DFT results

compound & symmetry & system & functional & remark & result & measured \\
\hline
LiAgInTaTe4 & P222, no. 16 & - & GGA-PBEsol & - & ΔEf -0.14 eV atom⁻¹ & - \\
Ca6SO2Cl6 & P-31m & - & HSE06+D3(BJ) & - & computed VBM–CBM gap 5.05 eV & - \\
Ba2LaRuO6 & R-3, no. 148 & - & optPBE-vdW & - & volume per atom 16.0 A^3/atom & Ba2LaRuO6 (P-1): volume 15.59 Å³/atom (diffraction) \\
YPd2Al3 & P6/mmm & - & r²SCAN & - & single-crystal elastic constant C33 257.9 GPa; single-crystal elastic constant C44 72.57 GPa; Poisson's ratio (Voigt–Reuss–Hill average) 0.259; vL (polycrystal) 6.012 km s⁻¹; vt (polycrystal) 3.427 km s⁻¹; elastic Debye temperature θD 437.4 K & - \\
RbSc5Te4Se4 & Cm & +2.4% biaxial strain in the (001) plane & r²SCAN & - & volume per atom 30.0 A^3/atom & - \\
Ca3SiO & Imma, no. 74 & -0.5% [010] uniaxial strain & r²SCAN & - & volume per atom 20.8 A^3/atom & unstrained Ca3SiO (Pnma): volume 20.98 Å³/atom (diffraction) \\
Y3Sc3Ta2O14 & C2 & - & mBJ & - & conduction-band effective mass 1.44 m_0 & - \\
alpha-B2O3 & P3121 & -1.5% uniaxial strain along [0001] & GGA-PBEsol & doubtful & hole effective mass (harmonic mean over directions) 3.464 m_0 & - \\
MnCo4Ga3 & Pmmm, no. 47 & (100) biaxial strain, ε = +0.8% & PET-OMat-S (machine-learned potential) & - & volume per atom 12.0 A^3/atom & - \\
Sn4HfS4Se6 & P3m1 & on the lattice of Sn4GeS4Se6 & r²SCAN+D3(BJ) & - & computed VBM–CBM gap 0.92 eV & - \\
SrZn5 & F-43m, no. 216 & - & r²SCAN & - & ΔEf -0.04 eV atom⁻¹ & - \\
TiGeO4 & Cmmm, no. 65 & with the lattice vectors of SnGeO4 & SevenNet-0 (machine-learned potential) & - & modulus of rigidity (Hill average) 90.45 GPa; Young's modulus (Voigt–Reuss–Hill average) 222.8 GPa; Poisson's ratio (Voigt–Reuss–Hill average) 0.232; vL (polycrystal) 7.520 km s⁻¹; vt (polycrystal) 4.444 km s⁻¹; elastic Debye temperature θD 656.1 K & - \\
Te & P3121, no. 152 & - & GGA-PBEsol & doubtful: it relaxed to a cell whose proportions differ from the given one's by over 8% & volume per atom 32.0 A^3/atom & volume 33.94 Å³/atom (diffraction) \\
CaMg2S3 & C2/m, no. 12 & - & WC & - & computed smallest direct gap 3.363 eV & - \\
La3Pd4Cd4 & Immm, no. 71 & - & GGA-PBEsol & - & ΔEf -0.61 eV atom⁻¹ & - \\
Sr2Cu2SnSe5 & C2/m, no. 12 & - & r²SCAN & - & ΔEf -1.10 eV atom⁻¹ & - \\
MnCoAl & I4mm, no. 107 & - & HSE & - & net magnetization 1.74 μ_B/atom & - \\
Zn2MnWO6 & P21/c & - & PET-OMat-S (machine-learned potential) & - & elastic Debye temperature θD 458.0 K & - \\
cubic KNbO3 & - & - & r²SCAN & - & volume per atom 12.8 A^3/atom & KNbO3 (P4mm): volume 12.98 Å³/atom (diffraction) \\
Pd2SnSb & Amm2, no. 38 & - & LDA & doubtful & mean density of states in a window of roughly ±0.4 eV centred on EF 0.357 states/eV per atom & - \\
SrPdPt2O6 & Cmmm, no. 65 & - & SCAN+rVV10 & - & volume per atom 12.2 A^3/atom & - \\
Ti2WCr2Mo & C2/m & - & r²SCAN & - & ΔEf 0.07 eV atom⁻¹ & - \\
SrSbAsO6 & P312, no. 149 & [1-100]–[0001] shear strain: +3% & r²SCAN & - & median energy of optical excitations 10.65 eV; E_strained − E_unstrained 1.758 meV/atom; σ_shear 1.374 GPa & - \\
PdS6Br2 & P-1 & +1% uniaxial strain along [001] & HSE & doubtful: the pseudopotential, basis or grid may have caused an error & computed VBM–CBM gap 1.97 eV & - \\